rhombohedral La2Li3Ag in No. 166 was studied in MACE-MPA-0 (machine-learned potential), where its average volume per atom equals 24.4 A^3/atom.
Within MACE-MPA-0 (machine-learned potential), monoclinic Mg5HgO6 in No. 10 is found to have an average volume per atom of 10.5 A^3/atom.
tetragonal WSnO4 in No. 123 was studied in MACE-MPA-0 (machine-learned potential), where its average volume per atom equals 10.8 A^3/atom. As measured, WSnO4 (Pnna) has a volume of 13.65 Å³/atom (diffraction).
Within PET-OMAD-S (machine-learned potential), GeSiC2 in R3m (-0.5% biaxial strain in the (11-20) plane) is found to have an average volume per atom of 11.0 A^3/atom.